SevenNet-0 (machine-learned potential) gives BaZn₂Sn₃ [P6/mmm] a bulk modulus of 39 GPa. DFT-PBEsol predicts that ordered Ta₁.₅Nb₀.₅HfC₃ [P3m1] has a volume of 11.3 Å³/atom. PET-OMat-S (machine-learned potential) gives Hf₃TaO [Pm-3m] ([110] axis strained uniaxially by +3%) (remark: without LO-TO splitting) a top optical phonon of 491 cm-1. vdW-DF-cx gives Mg₄IrCu [I422] (under 10 GPa) (remark: without LO-TO splitting) a top optical phonon of 364 cm-1. DFT-PBEsol gives LiFeSeS [I2₁2₁2₁] (remark: not the ground state; doubtful) an elastic Debye temperature of 185.5 K. DFT-r2SCAN predicts that Sr4PbS5 [I4/m] has a mean electronic relative permittivity of 5.353, a long-wavelength refractive index (mean over directions) of 2.314 and a birefringence (extraordinary less ordinary index) of 0.180. optB88-vdW predicts that VTaC₂ [P4mm] has a computed band gap of 0.00 eV. PET-OMat-S (machine-learned potential) gives Ta₃Cr₅ [P4/mmm] a shear modulus (Hill average) of 76.11 GPa, a Young's modulus (Hill average) of 204.4 GPa, an elastic constant C11 of 358.7 GPa, an elastic constant C12 of 145.5 GPa, an elastic constant C13 of 148.2 GPa and an elastic constant C33 of 353.2 GPa. optPBE-vdW gives Zn₆TiO₈ [Fm-3m] a lowest optical phonon at the zone centre (negative if imaginary) of 48.34 cm⁻¹. DFT (LDA) gives Zr₂AuAg [Cmmm] (remark: doubtful: it includes the strain energy of another functional's geometry) an energy of formation of -0.31 eV/atom. DFT-PBEsol gives BaCdOTe [P6₃mc] (remark: without LO-TO splitting) a top optical phonon of 487 cm-1. vdW-DF3-opt2 predicts that RbAuH₂I₄ [I222] has an energy of formation of -0.56 eV/atom. DFT-PBEsol predicts that MnPt4 [I4/m] (remark: not the ground state) has a volume of 14.7 Å³/atom. DFT (LDA) predicts that V₂MoTi [Immm] has a density of states within about 0.4 eV of the Fermi level of 1.639 states/eV per atom. DFT-PBEsol predicts that Ba₂TlSbO₆ [I4/m] (under 12 GPa) has a lowest optical phonon at the zone centre (negative if imaginary) of 71.36 cm⁻¹. DFT-PBEsol gives WTiRh₆ [P-6m2] a volume of 13.8 Å³/atom. DFT-PBEsol gives ordered Mg₁.₅Zn₀.₅SnO₄ [P-3m1] a mean electron mass of 0.27 m_e. DFT-HSE06 predicts that IrAu₃ [I4/mmm] has a computed band gap of 0.00 eV. DFT-HSE06 predicts that ordered Ti₀.₂Zr₀.₈ [R-3m] (remark: without LO-TO splitting) has a top optical phonon of 177 cm-1. MACE-MPA-0 (machine-learned potential) predicts that MgPt₂Si₂ [C2/m] has a shear modulus (Hill average) of 54.93 GPa, a Young's modulus (Hill average) of 146.3 GPa, a Poisson's ratio (Hill average) of 0.332, a longitudinal speed of sound in a polycrystal of 4.832 km/s, a transverse speed of sound in a polycrystal of 2.424 km/s and an elastic Debye temperature of 316.5 K. r²SCAN+D3(BJ)-ATM gives CdCN₂ [R-3m] (-1% equibiaxial strain in (0001)) a volume of 12.9 Å³/atom. In the lab, unstrained CdCN2 (R-3m) shows a volume of 13.10 Å³/atom (diffraction). r²SCAN+D3(BJ) gives BiSbSe₂Te [P2₁/m] (under 3 GPa) a lattice constant a of 7.124 Å, a lattice constant b of 4.108 Å, a lattice constant c of 9.824 Å, a density of 7.332 g/cm³, a mean distance to the nearest neighbour of 2.813 Å and a shortest distance from Sb to its first shell of neighbours of 2.671 Å. DD-r²SCANH gives TlHPbF₆ [P1] a computed smallest direct gap of 4.257 eV. TASK gives RuPSe [P21/c] a computed smallest direct gap of 1.036 eV.